First-principles data

We ran CHGNet 0.3.0+D3(BJ) (machine-learned potential) on orthorhombic LiC [Immm] (+2.4% biaxial strain in the (001) plane) and found that its volume is 12.0 Å³/atom. In the lab, unstrained LiC (Immm) shows a volume of 11.99 Å³/atom (diffraction).
When trigonal ordered In₀.₅Al₀.₅N [P3m1] (+0.5% uniaxial strain along [0001]) is calculated with PBEsol, the volume is 12.9 Å³/atom.
When HfW2Si6 [C222] is calculated with r²SCAN, the volume is 14.2 Å³/atom.
When tetragonal AlCo₂Ti [P4/mmm] (+2% biaxial strain in the (110) plane) is calculated with MACE-MPA-0 (machine-learned potential), the volume is 12.6 Å³/atom.
We ran r²SCAN on monoclinic ordered Zn₀.₅Cd₀.₅Ga₂Se₄ [C2] and found that its volume is 25.1 Å³/atom.
When monoclinic Fe₂RbCs₅O₅ [Cm] is calculated with PBE+U, the volume is 27.1 Å³/atom.
We ran PET-OMat-S (machine-learned potential) on Ag2Sn3 [P-3m1] (remark: doubtful: it relaxed to a cell whose proportions differ from the given one's by over 8%) and found that its volume is 25.1 Å³/atom.
We ran r²SCAN on cubic Y₄Sb₂Te₃ [P4̄3m] and found that its volume is 41.1 Å³/atom.
We ran r²SCAN on tetragonal CaCl₂ (at 3 GPa) and found that its volume is 26.6 Å³/atom. Experimentally, CaCl2 (Pnnm) at ambient pressure has a volume of 28.09 Å³/atom (diffraction).
We ran GFN1-xTB (tight binding) on trigonal Ge₄SnC₃ [P3m1] (+1% biaxial strain in the (0001) plane) and found that its volume is 16.2 Å³/atom.
When MoNbSe4 [P-6m2] is calculated with PBE+D3(BJ), the volume is 20.3 Å³/atom.
When Hf4ZrN5 [R-3m] (-0.5% uniaxial strain along [11-20]) is calculated with PBEsol, the volume is 11.4 Å³/atom.
When orthorhombic Ga₂BP₃ [Imm2] is calculated with MACE-MPA-0 (machine-learned potential), the volume is 17.5 Å³/atom.
We ran PET-OMAD-S+D3(BJ) (machine-learned potential) on rhombohedral ordered AlSe₀.₅S₀.₅ [R3m] (+1.2% biaxial strain in the (0001) plane) and found that its volume is 22.2 Å³/atom.
We ran PBEsol on B1 BaTe and found that its volume is 42.2 Å³/atom. As measured, it has a volume of 42.62 Å³/atom (diffraction).
We ran r²SCAN on CoAl2 [P-3m1] and found that its volume is 13.4 Å³/atom.
When orthorhombic ordered Hf₀.₅Ti₀.₅Si [Pmc2₁] (-1.2% uniaxial strain along [100]) is calculated with PBEsol, the volume is 15.7 Å³/atom.
When rhombohedral ordered K₀.₅Li₀.₅TaO₃ [R32] is calculated with MACE-MPA-0 (machine-learned potential), the volume is 12.4 Å³/atom.
We ran LDA on tetragonal CuPb₂O₂Cl₂ [I4/mmm] and found that its volume is 17.2 Å³/atom.
We ran MACE-MPA-0 (machine-learned potential) on tetragonal NiMnS₂ [P4/mmm] and found that its volume is 14.8 Å³/atom.
When Pb2HfSnO6 [P4mm] (P4mm order with 33% unlike pairs) is calculated with r²SCAN, the volume is 14.0 Å³/atom.
We ran PET-OMat-S (machine-learned potential) on rhombohedral Ni₂PdRu₂Si₁₀ [R3m] and found that its volume is 14.7 Å³/atom.
When monoclinic ordered Sn₀.₂₅Ge₀.₃₇₅Si₀.₃₇₅ [Cm] is calculated with GFN1-xTB (tight binding), the volume is 25.0 Å³/atom.
We ran PET-OMAD-S+D3(BJ) (machine-learned potential) on WMoS4 [P-6m2] (at 6 GPa) and found that its volume is 15.4 Å³/atom.